Calculated properties

monoclinic intermetallic Ag8InGa2 (space group Cm, no. 8) was studied in r²SCAN, where its volume equals 17.5 A^3/atom.
Within vdW-DF3-opt1, InGeTe3 (space group P-31m) is found to have a volume of 31.3 A^3/atom.
Within MACE-MPA-0 (machine-learned potential), tetragonal intermetallic HfPdCu (space group P4/mmm, no. 123) is found to have a volume of 16.3 A^3/atom.
orthorhombic iridium platinum nickel silicide Ir2PtNiSi4 (space group Amm2, no. 38) was studied in r²SCAN, where its volume equals 13.3 A^3/atom.
Within PBEsol, In3GaTeSeS2 (space group Pm) is found to have a volume of 25.0 A^3/atom.
Within HSE06, monoclinic Ba2GeO2S2 (space group P2_1/m, no. 11) is found to have a volume of 22.6 A^3/atom.
Within EAM (force field), orthorhombic intermetallic TaNi3Pd3Al (space group Fmm2, no. 42) is found to have a volume of 14.0 A^3/atom.
Within PET-OMat-S (machine-learned potential), V4W5 (space group I4/mmm) is found to have a volume of 14.9 A^3/atom.
monoclinic intermetallic Co6Al7Ga (space group Pm, no. 6) was studied in PBEsol, where its volume equals 12.6 A^3/atom.
tetragonal intermetallic CuCo3Al2 (space group P4/mmm, no. 123) was studied in PET-OMat-S (machine-learned potential), where its volume equals 11.5 A^3/atom.
hexagonal lanthanum rhodium germanide LaRhGe (space group P6_3/mmc, no. 194) was studied in MACE-MPA-0 (machine-learned potential), where its volume equals 22.7 A^3/atom.
Within r²SCAN, cubic calcium aluminum oxide Ca3AlO (space group Pm-3m, no. 221) is found to have a volume of 22.6 A^3/atom.
Within PBEsol, Ba2PdCuP2 (space group P-6m2) is found to have a volume of 23.0 A^3/atom.
Within PET-OMAD-S+D3(BJ) (machine-learned potential), SiSTe (space group P21/c) is found to have a volume of 25.8 A^3/atom.
tetragonal intermetallic HfNbAg (space group P4/nmm, no. 129) was studied in r2SCAN+D3(BJ)-ATM+SOC, where its volume equals 18.6 A^3/atom.
orthorhombic hafnium molybdenum nitride HfMoN2 (space group Pnma, no. 62) was studied in r²SCAN, where its volume equals 10.8 A^3/atom.
tetragonal intermetallic VWRu (space group P4/nmm, no. 129) was studied in PBEsol, where its volume equals 14.1 A^3/atom.
tetragonal LiCdHgGaTe4 (space group I-4, no. 82) was studied in HSE06, where its volume equals 32.7 A^3/atom.
orthorhombic Mg2HgSe2Te (space group Cmc2_1, no. 36) was studied in r²SCAN, where its volume equals 29.4 A^3/atom.
rhombohedral strontium tin lead oxide Sr8SnPbO12 (space group R-3, no. 148) was studied in PBEsol, where its volume equals 15.6 A^3/atom.
tetragonal intermetallic Mg2La3Ag (space group P4/mmm, no. 123) was studied in SG4, where its volume equals 28.7 A^3/atom.
Within r²SCAN, orthorhombic intermetallic Fe4CoNi2 (space group Fmm2, no. 42) is found to have a volume of 11.3 A^3/atom.
Within r²SCAN, orthorhombic strontium tin selenide SrSn2Se3 (space group Pmc2_1, no. 26) is found to have a volume of 28.8 A^3/atom.
trigonal intermetallic La2Pt6Zn (space group P-3m1, no. 164) was studied in r²SCAN, where its volume equals 19.0 A^3/atom.
Within N12, monoclinic In5GaP2Sb4 (space group Cm, no. 8) is found to have a volume of 30.2 A^3/atom.
Ba3BiO (space group R-3m) was studied in r²SCAN, where its volume equals 32.3 A^3/atom.
orthorhombic gallium arsenide (GaAs) (space group Cmc2_1, no. 36) was studied in PET-OMat-S (machine-learned potential), where its volume equals 23.8 A^3/atom. Experiment gives GaAs (F-43m) a volume of 22.59 Å³/atom (diffraction).
Within MACE-MPA-0 (machine-learned potential), orthorhombic intermetallic La2AgCu (space group Pmc2_1, no. 26) is found to have a volume of 26.9 A^3/atom.
trigonal Cd8Te3Se4S (space group P3m1, no. 156) was studied in PET-OMAD-S+D3(BJ) (machine-learned potential), where its volume equals 28.8 A^3/atom.
A15 trichromium silicide was studied in MACE-MPA-0 (machine-learned potential), where its volume equals 11.4 A^3/atom. In experiments on Cr3Si (Pm-3n), the volume is 11.81 Å³/atom (diffraction).
Within r²SCAN, orthorhombic Hf2TaCo4Ge2Si2 (space group Imm2, no. 44) is found to have a volume of 13.7 A^3/atom.
orthorhombic mercury zinc selenide HgZnSe2 (space group Pmn2_1, no. 31) was studied in r²SCAN, where its volume equals 25.9 A^3/atom.